Calculated properties

Q: What does hybrid DFT (HSE06) give for zirconium nitride chloride (space group #164)?
A: The computed least direct gap is 3.13 eV.
Measurements on ZrNCl (R-3m) find a smallest direct gap of 3.4 eV (at an unstated temperature, by optical absorption).

Q: What does r2SCAN give for MoS2–WS2 alloy (15% WS2) doped with P to 10^17.85 cm⁻³ and grown at 650 °C at anion share 0.62 (remark: in holes, at the solubility limit)?
A: The log10 of the doping limit per cm³ is 17.47.

Q: What does hybrid DFT (HSE06) give for Tl2TaOF5 (space group #8)?
A: The computed least direct gap is 5.66 eV.

Task: estimate the DFT (r2SCAN) result for PdTlPb(113) surface (space group #69).
Answer: surface energy 0.50 J/m2